{"formula": "Cd1 Cl1 I2 Mg2 P1", "sg": "P4/mmm", "case": "+2% strain applied along the [001] axis", "xc": "PET-OMAD-S (machine-learned potential)", "volume [Å³/atom]": 26}
{"formula": "O1 Sn1", "sg": "Pmn2_1", "xc": "DFT (LDA)", "volume [Å³/atom]": 17, "experiment": "O1 Sn1 (P4/nmm): volume = 17.48 Å³/atom (diffraction)"}
{"formula": "AgInCl4", "sg": "C2/m", "xc": "PBE+D3", "volume [Å³/atom]": 25}
{"formula": "Ge2 O8 Si1 Zr1", "sg": "Cmmm", "case": "+0.8% (001) biaxial strain", "xc": "rigid-ion Morse (force field)", "volume [Å³/atom]": 10}
{"formula": "In1 N1", "xc": "DFT-PBE", "volume [Å³/atom]": 16, "experiment": "volume = 15.39 Å³/atom (diffraction)"}
{"formula": "Br2 N2 Sr2 Ti1", "sg": "I4/mmm", "case": "under an applied pressure of 10 GPa", "xc": "DFT-PBEsol", "volume [Å³/atom]": 17}
{"formula": "As1 Au1 O6 Zr2", "sg": "P4/mmm", "xc": "MACE-MPA-0 (machine-learned potential)", "volume [Å³/atom]": 14}
{"formula": "ordered Sn0.25Ge0.75", "sg": "P-6m2", "xc": "DFT-PBEsol", "volume [Å³/atom]": 26}